Computed values

- calcium copper phosphide CaCu4P2 (space group R-3m, no. 166): r2SCAN+SOC mean atomic volume 14.7 Å³/atom
- VZr2Se3S3 (space group P1, no. 1): BEEF-vdW ΔEf -1.19 eV/atom
- GaAg3 intermetallic (space group Pm-3m, no. 221): r2SCAN meta-GGA mass density 9.649 g cm⁻³, ⟨dNN⟩ 2.882 Å, lattice constant a 4.075 Å, average Ga-site bond length (12 nearest neighbors) 2.882 Å
- lanthanum ruthenium zinc boride LaRuZnB2 (space group I-4m2, no. 119): DFT-LDA ΔEf -0.13 eV/atom
- aluminum gallium telluride AlGaTe3 (space group Cmc2_1, no. 36): rVV10 lowest zone-center optical phonon frequency (negative if imaginary) 32.34 cm-1
- Hg4S2SeTe (space group I-4, no. 82): DFT-LDA mean atomic volume 27.7 Å³/atom
- bcc sodium, (111) in-plane biaxial strain of -2.25%: r2SCAN meta-GGA (ρλ)_ab 14.03 10⁻¹⁶ Ω m², ρλ along the c-axis 14.08 10⁻¹⁶ Ω m², ⟨σ∥⟩ (tension positive) -0.354 GPa
- Ca6Se3O2 (space group C2/m, no. 12), (001) in-plane biaxial strain of +1%: DFT (PBEsol) calculated Eg 0.00 eV
- Sr4CdCuP2As2 (space group Pm, no. 6): DFT-LDA ΔEf -0.84 eV/atom
- Sc3Ir2In intermetallic (space group P4/mmm, no. 123): vdW-DF3-opt1 mean atomic volume 18.2 Å³/atom
- yttrium silver tin sulfide YAgSn2S4 (space group P2/m, no. 10), uniaxially strained by -1% along [001]: DFT (PBEsol) energy relative to the unstrained structure 0.475 meV/atom, uniaxial normal stress (compression negative) -0.679 GPa
- calcium silver oxide CaAgO2 (space group P4/mmm, no. 123): r2SCAN meta-GGA (remark: without LO-TO splitting) highest phonon wavenumber at q = 0 (without LO–TO splitting) 631 cm-1
- MgPb2SnTe3S (space group Pm): PET-OMat-S (machine-learned potential) elastic Debye temperature θD 163.0 K
- LiPtIn2 intermetallic (space group Fm-3m, no. 225): DFT (PBEsol) lattice constant a 6.511 Å, mass density 10.39 g cm⁻³, ⟨dNN⟩ 2.819 Å
- TiSnTe4 (space group P3m1), -1.5% biaxial strain in the (0001) plane: r2SCAN+rVV10 density of states N(E) averaged over approximately EF ± 0.2 eV 0.409 states/eV per atom, energy relative to the unstrained structure 3.222 meV/atom, ⟨σ∥⟩ (tension positive) -1.178 GPa
- ZnCdAs2O7 (space group Cc, no. 9): MACE-MPA-0 (machine-learned potential) frequency of the highest optical mode at Γ in the computed cell 878.7 cm-1
- CuAl2Se3Br (space group Cm): r2SCAN meta-GGA conduction-band effective mass 0.22 m₀
- Nb4C3N (space group Cmmm, no. 65): r2SCAN+SOC ΔEf -0.83 eV/atom
- L11 PtCu (space group R-3m), at 6 GPa: MACE-MPA-0 (machine-learned potential) mean atomic volume 13.6 Å³/atom
- Ta2VRu3Co3Pt3 (space group P-1, no. 2): HSEsol density of states N(E) averaged over approximately EF ± 0.4 eV 0.330 states/eV per atom, mixing energy relative to VRuCoPt and TaRuCoPt in the Pmmm structure 13.87 meV/atom
- indium aluminum arsenide In4AlAs5 (space group R3m, no. 160): HSE06 hybrid DFT mean atomic volume 27.3 Å³/atom
- AgCd2GaSe2S2 (space group Fmm2, no. 42): DFT-LDA mean atomic volume 23.9 Å³/atom
- La3Zn2Sn2 (space group Immm): MACE-MPA-0 (machine-learned potential) bulk modulus B0 51 GPa
- Hf2Pd (space group I4/mmm): r2SCAN meta-GGA C13 123.9 GPa, C33 164.2 GPa, C44 73.86 GPa, Poisson's ratio νH in the Hill approximation 0.324, polycrystalline longitudinal sound velocity 4.086 km/s, polycrystalline transverse sound velocity 2.086 km/s
- LuScAl2O6 (space group R3): MACE-MPA-0 (machine-learned potential) C44 96.82 GPa, frequency of the highest optical mode at Γ in the computed cell 706.8 cm-1, mixing energy relative to LuSc3O6 and LuAl3O6 in the R3 structure -13.04 meV/atom, Poisson's ratio νH in the Hill approximation 0.253, polycrystalline longitudinal sound velocity 6.900 km/s, polycrystalline transverse sound velocity 3.969 km/s
- PbSiO4 (space group P2/c, no. 13): M05 calculated Eg 3.41 eV
- w-boron nitride (space group P6_3mc, no. 186), sheared by +3.38% between the [1-100] and [11-20] axes: HSE06 hybrid DFT (remark: without LO-TO splitting) highest phonon wavenumber at q = 0 (without LO–TO splitting) 1159 cm-1 [experiment: unstrained BN (hexagonal, AA' stacking, P63/mmc): highest zone-centre phonon 1366 cm⁻¹ (Raman spectroscopy)]
- cadmium tin selenide CdSnSe2 (space group P4/mmm, no. 123): PBEsol+D3(BJ) lowest zone-center optical phonon frequency (negative if imaginary) 41.39 cm-1
- BaAu2GaGe (space group F222): PET-OMat-S (machine-learned potential) mean atomic volume 24.1 Å³/atom
- copper tin chloride Cu2SnCl6 (space group R3, no. 146): PET-OMAD-S+D3(BJ) (machine-learned potential) lowest zone-center optical phonon frequency (negative if imaginary) 63.51 cm-1
- Hf2Ta3VC6 (space group P-3m1): SevenNet-l3i5 (machine-learned potential) lowest zone-center optical phonon frequency (negative if imaginary) 68.57 cm-1
- RbKSeS (space group P3m1, no. 156): DFT (PBEsol) mean atomic volume 33.2 Å³/atom